Calculated properties

* α-Mo$_{2}$O$_{8}$Zr: r2SCAN+D4 volume per atom 15.8 Å³ per atom; vs expt.: Mo2O8Zr (C2/c): volume = 13.00 Å³/atom (diffraction)